formula & symmetry & functional & volume [Å³ per atom] & experiment \\
\hline
Fe2OCl4 & Cmc21 & r2SCAN+U+rVV10 & 21.8 & - \\
O12 Sc2 W3 & P622 & r2SCAN & 17.7 & O12 Sc2 W3 (Pbcn): volume = 18.19 Å³/atom (11 K, diffraction) \\